Computed values

Task: estimate the GGA-PBEsol result for Bi2In3 in C2/m.
Answer: density of states within about 0.4 eV of the Fermi level 0.418 states/eV per atom

Task: estimate the vdW-DF-C09 result for copper metasilicate in Pmma ((001) biaxial strain, ε = -1%) (remark: not the ground state; doubtful: the gap is so narrow that the bands may be crossed or inverted).
Answer: calculated band gap 0.1 eV
When unstrained CuSiO3 (dehydrated dioptase, R-3) is measured, the band gap is 3.52 eV (powder, 300 K, UV-VIS reflectance).

Q: What does MACE-MPA-0 (machine-learned potential) give for C2HfTi in R-3m?
A: The volume is 11 Å³ per atom.

Task: estimate the HSEsol result for HfN3TiW in P-3m1.
Answer: density of states within about 0.4 eV of the Fermi level 0.352 states/eV per atom

Q: What does r²SCAN give for Co2Ni3Ti3 in P-62m?
A: The lowest optical phonon at the zone centre (negative if imaginary) is 125.7 cm⁻¹.

Task: estimate the HSE06 result for CdMgSSe in Pmm2 ((001) biaxial strain, ε = -1.5%).
Answer: lattice constant a 3.807 Å, lattice constant b 5.368 Å, lattice constant c 7.838 Å, density 5.136 g/cm³, mean distance to the nearest neighbour 2.671 Å and shortest distance from Se to its first shell of neighbours 2.662 Å

Q: What does r2SCAN+rVV10 give for Ge2Ni2PdRh in P4mm?
A: The volume is 13 Å³ per atom.

Q: What does LDA give for MgO2Tl2 in R-3m?
A: The mean electron effective mass is 0.35 electron masses.

Q: What does GGA-PBEsol give for AsCdP in P3m1?
A: The bulk modulus is 63 GPa.

Q: What does GGA-PBEsol give for CuHf4Zr in P4/mmm?
A: The resistivity times mean free path, ρλ (in the basal plane) is 9.299 10⁻¹⁶ Ω m², the resistivity times mean free path, ρλ (along c) is 23.77 10⁻¹⁶ Ω m², the Poisson's ratio (Hill average) is 0.314, the longitudinal speed of sound in a polycrystal is 3.840 km/s, the transverse speed of sound in a polycrystal is 2.001 km/s and the elastic Debye temperature is 245.8 K.

Q: What does r²SCAN give for nickel monoaluminide in Pmmn?
A: The volume is 12 Å³ per atom.
In experiments on NiAl (Pm-3m), the volume is 11.96 Å³/atom (diffraction).

Q: What does PET-MAD-S 1.6 (machine-learned potential) give for parascandolaite (potassium magnesium fluoride)?
A: The mean lattice thermal conductivity at 300 K is 7.587 W/(m K) and the mean lattice thermal conductivity at 300 K with a single isotope of each element is 7.659 W/(m K).
Experimentally, it has a thermal conductivity of 10 W/(m K) (295 K).